First-principles data

VWB4 (Pmmm), +2% uniaxial strain along [100], other dimensions held | r2SCAN+SOC | electronic density of states near the Fermi level (within about 0.2 eV) 0.425 states/eV per atom | energy relative to the unstrained structure 6.436 meV/atom | σ (uniaxial, tension positive) 12.14 GPa
KTlZn2Bi2 (P-3m1) | optB88-vdW | electronic density of states near the Fermi level (within about 0.2 eV) 0.065 states/eV per atom
NiAgCu2 (P2/m), +2% biaxial strain in the (100) plane, other dimensions held | SOGGA | electronic density of states near the Fermi level (within about 0.2 eV) 0.528 states/eV per atom | average v$_{F}$ 4.941 10⁵ m/s | energy relative to the unstrained structure 10.82 meV/atom | avg. in-plane stress (+ = tension) 6.968 GPa
HfZr2N (Immm), +1.5% biaxial strain in the (001) plane | r2SCAN | electronic density of states near the Fermi level (within about 0.2 eV) 0.472 states/eV per atom | average v$_{F}$ 4.045 10⁵ m/s | avg. in-plane stress (+ = tension) 4.910 GPa
Rh$_{6}$PtCu (C2/m, #12), at the lattice parameters of Rh$_{6}$NiCu | LDA | electronic density of states near the Fermi level (within about 0.2 eV) 1.197 states/eV per atom
Fe$_{5}$Ir (Cmmm, #65) | PBEsol | electronic density of states near the Fermi level (within about 0.2 eV) 0.920 states/eV per atom | spin polarization around the Fermi energy 21.40 % | maximum site-projected spin moment 2.491 Bohr magnetons
In3As2Sb (Immm), +3% biaxial strain in the (001) plane, other dimensions held | HSE06 | electronic density of states near the Fermi level (within about 0.2 eV) 0.518 states/eV per atom | energy relative to the unstrained structure 18.04 meV/atom | avg. in-plane stress (+ = tension) 3.557 GPa
ordered In$_{0.5}$Al$_{0.5}$Se (R-3m, #166) | optB88-vdW | electronic density of states near the Fermi level (within about 0.2 eV) 0.058 states/eV per atom | G$_{H}$ 23.24 GPa | E$_{VRH}$ 60.08 GPa | elastic stiffness constant C$_{11}$ 86.86 GPa | elastic stiffness constant C$_{12}$ 28.96 GPa | elastic stiffness constant C$_{13}$ 29.02 GPa
La$_{5}$OsSe$_{4}$ (I4/m, #87) | r2SCAN | electronic density of states near the Fermi level (within about 0.2 eV) 0.762 states/eV per atom
SrCuO$_{2}$ (P4/mmm, #123), at the lattice parameters of SrAgO$_{2}$ | PBEsol | electronic density of states near the Fermi level (within about 0.2 eV) 0.348 states/eV per atom | average v$_{F}$ 4.019 10⁵ m/s | G$_{H}$ 41.77 GPa | E$_{VRH}$ 102.9 GPa | elastic stiffness constant C$_{11}$ 114.2 GPa | elastic stiffness constant C$_{12}$ 78.80 GPa
W$_{2}$IrCo$_{2}$Si$_{4}$ (P3m1, #156) | PBEsol | electronic density of states near the Fermi level (within about 0.2 eV) 0.586 states/eV per atom | G$_{H}$ 81.24 GPa | E$_{VRH}$ 216.6 GPa | elastic stiffness constant C$_{11}$ 331.1 GPa | elastic stiffness constant C$_{12}$ 168.7 GPa | elastic stiffness constant C$_{13}$ 151.7 GPa
NbPt$_{6}$Zn (P4/mmm, #123) | PBEsol | electronic density of states near the Fermi level (within about 0.2 eV) 0.512 states/eV per atom
Nb3Mo3PbGe (R3) | PBEsol | electronic density of states near the Fermi level (within about 0.2 eV) 0.442 states/eV per atom
RuCu$_{3}$Al$_{3}$ (R3m, #160) | HISS | electronic density of states near the Fermi level (within about 0.2 eV) 0.305 states/eV per atom
ordered Mg$_{0.5}$Cd$_{0.5}$Ni$_{2}$Ga (Cmmm, #65), at the lattice parameters of MgCdPt$_{4}$Ga$_{2}$ | HSE03 | electronic density of states near the Fermi level (within about 0.2 eV) 0.415 states/eV per atom
PbZn$_{4}$S$_{3}$Te$_{2}$ (I4/mmm, #139) | r2SCAN | electronic density of states near the Fermi level (within about 0.2 eV) 0.200 states/eV per atom
Fe3Pd5 (P4/mmm), -2.4% uniaxial strain along [100] | r2SCAN | electronic density of states near the Fermi level (within about 0.2 eV) 0.569 states/eV per atom | spin polarization around the Fermi energy -53.39 % | maximum site-projected spin moment 3.236 Bohr magnetons
Ru$_{4}$FeGa$_{5}$ (P4/mmm, #123) | PBEsol | electronic density of states near the Fermi level (within about 0.2 eV) 0.912 states/eV per atom | maximum site-projected spin moment 1.224 Bohr magnetons
tr3-CaSi$_{2}$ | PBEsol+D3 | electronic density of states near the Fermi level (within about 0.2 eV) 0.290 states/eV per atom | average v$_{F}$ 4.041 10⁵ m/s
MoIr$_{3}$Si$_{5}$ (P3m1, #156) | PBEsol | electronic density of states near the Fermi level (within about 0.2 eV) 0.185 states/eV per atom | G$_{H}$ 57.24 GPa | E$_{VRH}$ 157.4 GPa | elastic stiffness constant C$_{11}$ 294.0 GPa | elastic stiffness constant C$_{12}$ 171.6 GPa | elastic stiffness constant C$_{13}$ 155.5 GPa
KLaRu2O6 (P4/mmm) | AM05 | electronic density of states near the Fermi level (within about 0.2 eV) 0.689 states/eV per atom | spin polarization around the Fermi energy 3.24 %
CoNi (Pm-3m, #221) | WC | electronic density of states near the Fermi level (within about 0.2 eV) 1.762 states/eV per atom | average v$_{F}$ 2.243 10⁵ m/s | spin polarization around the Fermi energy -78.78 % | maximum site-projected spin moment 1.688 Bohr magnetons [observed: CoNi (alloy, Fm-3m): ordered moment 1.8 μB (for Co, neutron diffuse scattering)]
MoFe$_{2}$Pt$_{3}$ (P4/mmm, #123) | OFR2 | electronic density of states near the Fermi level (within about 0.2 eV) 0.657 states/eV per atom | spin polarization around the Fermi energy -16.51 % | maximum site-projected spin moment 2.998 Bohr magnetons
HfTa$_{4}$W$_{5}$ (P4/mmm, #123), shear strain of +3.6% between the [100] and [001] directions | WC | electronic density of states near the Fermi level (within about 0.2 eV) 0.888 states/eV per atom
CrBiO3 (Pm-3m), on the lattice of TiBiO3 | r2SCAN+rVV10 | electronic density of states near the Fermi level (within about 0.2 eV) 0.068 states/eV per atom | spin polarization around the Fermi energy 85.84 % | maximum site-projected spin moment 2.485 Bohr magnetons [observed: unstrained CrBiO3 (C2/c): ordered moment 2.55 μB (for Cr, by neutron diffraction)]
KCo$_{2}$S$_{2}$ (I4/mmm, #139) | r2SCAN | electronic density of states near the Fermi level (within about 0.2 eV) 0.442 states/eV per atom | spin polarization around the Fermi energy -88.49 % | maximum site-projected spin moment 2.223 Bohr magnetons
Au$_{3}$BiS$_{4}$ (C2/m, #12) | HSE06 | electronic density of states near the Fermi level (within about 0.2 eV) 0.089 states/eV per atom
Ni$_{6}$ZnPb (P-6m2, #187) | optB88-vdW | electronic density of states near the Fermi level (within about 0.2 eV) 1.123 states/eV per atom | spin polarization around the Fermi energy -39.33 % | maximum site-projected spin moment 0.179 Bohr magnetons
CaCuO2 (Cmmm), +3% biaxial strain in the (010) plane, other dimensions held | r2SCAN | electronic density of states near the Fermi level (within about 0.2 eV) 0.279 states/eV per atom | energy relative to the unstrained structure 18.95 meV/atom | avg. in-plane stress (+ = tension) 8.111 GPa
FePt$_{3}$Cd$_{2}$ (P4/mmm, #123) | WC | electronic density of states near the Fermi level (within about 0.2 eV) 0.570 states/eV per atom | spin polarization around the Fermi energy -52.79 % | maximum site-projected spin moment 3.089 Bohr magnetons
Ba5Mg (C2/m) | AM05 | electronic density of states near the Fermi level (within about 0.2 eV) 1.592 states/eV per atom
BaCu$_{2}$O$_{3}$ (Cmmm, #65), (001)-plane biaxial strain: +0.5% | HSE06 | electronic density of states near the Fermi level (within about 0.2 eV) 0.185 states/eV per atom